Q: What does DFT-PBEsol give for In2Ga4AlSb7 [No. 160]?
A: The E_f is -0.08 eV atom⁻¹.

Task: estimate the mBEEF result for TiSn3S5Te3 [No. 156] (remark: doubtful: it includes the strain energy of another functional's geometry).
Answer: E_f -0.43 eV atom⁻¹

Task: estimate the PET-OMat-S (machine-learned potential) result for Cu2AlBSe4 [No. 40].
Answer: E_f -0.31 eV atom⁻¹

Q: What does DFT-PBEsol give for Fe2Co2Ga [R-3m]?
A: The E_f is -0.16 eV atom⁻¹.

Q: What does DFT (LDA) give for BaPb4Se5 [No. 71] (remark: doubtful: it includes the strain energy of another functional's geometry)?
A: The E_f is -0.80 eV atom⁻¹.

Task: estimate the TM result for Fr2Bi3 [No. 69] (remark: doubtful: it includes the strain energy of another functional's geometry).
Answer: E_f -0.29 eV atom⁻¹

Task: estimate the GAM result for CrVF6 [R-3].
Answer: E_f -2.78 eV atom⁻¹

Q: What does SevenNet-l3i5 (machine-learned potential) give for ScGa2AlN4 [No. 82]?
A: The E_f is -0.99 eV atom⁻¹.

Task: estimate the SevenNet-l3i5 (machine-learned potential) result for Mn2CrSi [No. 139] (remark: doubtful: it relaxed to a cell whose proportions differ from the given one's by over 8%).
Answer: E_f -0.39 eV atom⁻¹

Task: estimate the vdW-DF2 result for Bi2GaSbTe6 [No. 8] (remark: doubtful: it includes the strain energy of another functional's geometry).
Answer: E_f -0.08 eV atom⁻¹

Experimentally, MgY (Pm-3m) has a formation enthalpy of -25.2 kJ/mol (powder).
Task: estimate the RPA@r2SCAN result for B2 MgY [No. 221].
Answer: E_f -0.17 eV atom⁻¹

Q: What does DFT-r2SCAN give for HfZrSi2As2 [No. 99]?
A: The E_f is -0.79 eV atom⁻¹.

Task: estimate the MS2 result for Ga2AlPTe3 [No. 8] (remark: doubtful: it includes the strain energy of another functional's geometry).
Answer: E_f -0.37 eV atom⁻¹

Task: estimate the DFT-PBEsol result for NiAgF4 [Cmmm].
Answer: E_f -1.38 eV atom⁻¹

Task: estimate the PET-OMat-S (machine-learned potential) result for AuSn5Sb4 [No. 139].
Answer: E_f -0.01 eV atom⁻¹

Task: estimate the r2SCAN+D4 result for SbS2 [No. 12] (starting from the C2/m structure) (remark: doubtful: it includes the strain energy of another functional's geometry).
Answer: E_f -0.32 eV atom⁻¹